How well do first-principles methods describe roquesite (CuInS2)?

Highest zone-center phonon (calculated without LO-TO splitting). Calculations give 301 cm⁻¹ with PBE, 319.9 cm⁻¹ with r²SCAN, 323.6 cm⁻¹ with SOGGA, 320 cm⁻¹ with PBEsol, harmonic, on the crystal relaxed again in that, 330 cm⁻¹ with revPBE+D3, 321 cm⁻¹ with SCAN, 314 cm⁻¹ with LAK, 327.4 cm⁻¹ with HSE06, 330 cm⁻¹ with PBE0, 318.7 cm⁻¹ with PBEsol, 314 cm⁻¹ with PET-OMAD, harmonic, on a structure that the potential relaxed and DFT didn't, 316 cm⁻¹ with AM05, 326 cm⁻¹ with r²SCAN+D4 and 331 cm⁻¹ with LDA. In the lab it is 328 cm⁻¹ (infrared spectroscopy).

Electron mass. Calculations give 0.099 m_e with r²SCAN. In the lab it is 0.16 m_e.

Lattice constant a. Calculations give 5.62 Å with BEEF-vdW, 5.535 Å with optB86b-vdW, 5.484 Å with PBEsol, 5.505 Å with PBE+D3, 5.534 Å with vdW-DF3-opt2, 5.427 Å with LDA, 5.521 Å with r²SCAN, 5.467 Å with HSE06+D3, 5.511 Å with SCAN, 5.578 Å with PBE, 5.551 Å with HSE06, 5.544 Å with PBE0, 5.516 Å with r²SCAN0 and 5.524 Å with MS2. Experiment gives 5.517 Å (tetragonal) and 5.527 Å (powder X-ray diffraction).

Lattice constant c. Calculations give 10.93 Å with LDA, 11.19 Å with PBE0, 11.16 Å with vdW-DF3-opt2, 11.05 Å with PBEsol, 11.47 Å with BLYP, 11.16 Å with revTPSS, 11.24 Å with PBE, 11.13 Å with r²SCAN, 11.36 Å with B3LYP, 11.18 Å with rev-vdW-DF2, 11.34 Å with revPBE, 11.19 Å with HSE06, 11.06 Å with AM05 and 11.08 Å with r²SCAN+D3. Measurements give 11.125 Å (single crystal, powder X-ray diffraction).